We ran BLYP on hexagonal In₂O₃ (P6₃/mmc) and found that its V/N is 15 Å3/atom. When In2O3 (R-3c) is measured, the volume is 12.61 Å³/atom (diffraction).
We ran r²SCAN on tetragonal Ca₂K₂AsP (P4̄m2) and found that its V/N is 32 Å3/atom.
When rhombohedral MgRh (R3̄m) is calculated with r²SCAN, the V/N is 15 Å3/atom. When MgRh (Pm-3m) is measured, the volume is 14.88 Å³/atom (diffraction).
When triclinic CuSeO₃ (P1̄) is calculated with r2SCAN+D3(BJ) (remark: not the ground state), the V/N is 14 Å3/atom. Experiment gives CuSeO3 (P21/c) a volume of 13.36 Å³/atom (diffraction).
When BeZnSi2As4 (I-4) is calculated with r2SCAN+SOC, the V/N is 20 Å3/atom.
We ran GGA-PBEsol on tetragonal W₂ScNaO₈ (I4̄) and found that its V/N is 11 Å3/atom.
When Cd2Hg3S3Se2 (Imm2) is calculated with r2SCAN+D3(BJ), the V/N is 27 Å3/atom.
When trigonal Bi₂CoO₆ (P3̄1m) (uniaxial strain ε = +2.4% along [0001]) is calculated with GGA-PBEsol, the V/N is 12 Å3/atom.
When rhombohedral Al₂Ga₃P₂Sb₃ (R3m) is calculated with HISS, the V/N is 25 Å3/atom.
When rhombohedral NiBa₃O₄ (R3̄c) is calculated with HSEsol, the V/N is 18 Å3/atom.
We ran GGA-PBEsol on rhombohedral Al₂PtCa (R3m) and found that its V/N is 21 Å3/atom.
When AlB2N3 (I-4m2) (+0.75% biaxial strain in the (110) plane) is calculated with LAK, the V/N is 7 Å3/atom.
We ran GGA-PBEsol on In3AlSe6 (R3) (+1.5% biaxial strain in the (0001) plane) and found that its V/N is 24 Å3/atom.
When rhombohedral HfSeH₂ (R3m) is calculated with HSE, the V/N is 12 Å3/atom.
We ran WC on antifluorite K₂S (uniaxial strain ε = +3% along [111]) and found that its V/N is 33 Å3/atom. Measurements on unstrained K2S (Fm-3m) find a volume of 33.65 Å³/atom (diffraction).
When tetragonal GaZn₂PN₄ (I4̄) (+2% (001) biaxial strain) is calculated with LDA, the V/N is 11 Å3/atom.